According to DFT (PBEsol), Ge<sub>3</sub>Si<sub>2</sub>C<sub>3</sub> in Pm, monoclinic (+2.4% biaxial (100) strain at constant perpendicular cell length) has a D(E) averaged from about 0.2 eV below to about 0.2 eV above E<sub>F</sub> of 0.050 states/eV per atom and a direction-averaged in-plane stress σ<sub>ip</sub> (positive for tension) of 6.949 GPa.
According to PBE+D3(BJ), PbS$_{4}$Si in #115 (fixed GeSiS$_{4}$ cell) has a nearest-neighbor distance averaged over all atoms of 2.310 Å and a mean distance d<sub>avg</sub> of the 4 nearest atoms from the Pb site of 2.454 Å.
At the DFT (PBE) level, In<sub>2</sub>ScBN<sub>4</sub> in Pm, monoclinic shows a mean distance d<sub>avg</sub> of the 4 nearest atoms from the In site of 2.145 Å.
According to DFT (PBE), NbTa<sub>2</sub>C<sub>3</sub> in P-6, hexagonal (using the Ta<sub>2</sub>NbN<sub>3</sub> cell parameters) has a D(E) averaged from about 0.2 eV below to about 0.2 eV above E<sub>F</sub> of 0.692 states/eV per atom.
Measurements on unstrained BiSCl (Pnma) find a band gap of 1.89 eV (experimental value quoted from Springer Materials). According to PBE0@PBE, demicheleite-(Cl) (bismuth sulfochloride) (under biaxial strain of -1% in the (001) plane) has a theoretical band gap E<sub>g</sub> of 3.21 eV.
Measurements on unstrained AlSb (F-43m) find a smallest direct gap of 2.22 eV. At the GW (G0W0 from LDA) level, zinc blende aluminum antimonide (+3% biaxial (001) strain at constant perpendicular cell length) shows a theoretical E<sub>g</sub> (direct) of 1.571 eV.
At the revPBE level, D022 VPd3 in I4/mmm (-2.4% biaxial strain in the (001) plane) shows a net magnetic moment μ of 0.16 μB/atom.
According to rSCAN, SnCdO<sub>2</sub> in P4mm, tetragonal (under an applied pressure of 1 GPa) has a theoretical E<sub>g</sub> (direct) of 1.242 eV.
According to DFT (PBEsol), Ti<sub>2</sub>ScRbO<sub>6</sub> in I-42m, tetragonal (under an applied pressure of 5 GPa) has a mean atomic volume of 10.9 Å3/atom.
According to HSE06@PBE, Al3PN2 in Cmc21 (-4.5% uniaxial strain along [001]) has a theoretical E<sub>g</sub> (direct) of 3.247 eV.
In the lab, unstrained AuSn2 (Pbca) shows a band gap of 0 eV (a metal, no gap). According to DFT (PBE), AuSn2 in Pbca (-0.75% biaxial strain in the (001) plane) has a theoretical band gap E<sub>g</sub> of 0.00 eV.
At the PET-OMAD-S (machine-learned potential) level, Sb<sub>4</sub>Se<sub>3</sub>Te<sub>3</sub> in C2, monoclinic shows a lowest ω<sub>opt</sub>(Γ) (< 0 if imaginary) of 30.77 cm-1.